WB₄ (Immm, no. 71) by DFT (r2SCAN) → volume per atom 8.5 Å^3/atom [lab value: WB4 (P63/mmc): volume = 7.42 Å³/atom (diffraction)]
Pt₄RhCo (Cmmm, no. 65), periodic 1/1 multilayer by DFT (r2SCAN) → volume per atom 14.5 Å^3/atom
CaSrGe₂O₆ (P4/mmm, no. 123), periodic 1/1 multilayer by MACE-MPA-0 (machine-learned potential) → volume per atom 11.2 Å^3/atom
Ga₂ZnMgTi₂ (P-3m1, no. 164), periodic 2/2 multilayer by r²SCAN+D3(BJ)-ATM → volume per atom 15.8 Å^3/atom
Mn₂TaHf (P4/mmm, no. 123) by PET-OMat-S (machine-learned potential) → volume per atom 15.0 Å^3/atom
Au (Im-3m, no. 229) by MACE-MPA-0 (machine-learned potential) → volume per atom 18.2 Å^3/atom [lab value: Au (Fm-3m): volume = 16.88 Å³/atom (293 K, diffraction)]
HfScN₂ (P4/mmm, no. 123) by DFT-PBEsol → volume per atom 11.2 Å^3/atom
hcp Ru by DFT-PBEsol → volume per atom 13.3 Å^3/atom [lab value: volume = 13.55 Å³/atom (diffraction)]
Nb₃Ta₃Te₂ (R-3, no. 148), periodic 2/2 multilayer by HSEsol → volume per atom 17.7 Å^3/atom
L1₁-ordered CuPt by PET-OMat-S (machine-learned potential) → volume per atom 13.9 Å^3/atom
NbWB4 (R3m), 1 + 1 superlattice by DFT (r2SCAN) → volume per atom 9.5 Å^3/atom
W2IrPt (P2/m), 2 + 2 superlattice by DFT-PBEsol → volume per atom 14.9 Å^3/atom
BiPd₂Rh₂La₂SbAs₂ (P4mm, no. 99), periodic 1/1 multilayer by MACE-MPA-0 (machine-learned potential) → volume per atom 21.5 Å^3/atom
CdTe (P63/mmc) by DFT (LDA) → volume per atom 26.4 Å^3/atom [lab value: CdTe (F-43m): volume = 34.01 Å³/atom (diffraction)]
EuLiTeH (P4/nmm) by SevenNet-0 (machine-learned potential) → volume per atom 20.5 Å^3/atom
CeCs₂I₅Br (Cm, no. 8) by DFT (r2SCAN) → volume per atom 46.7 Å^3/atom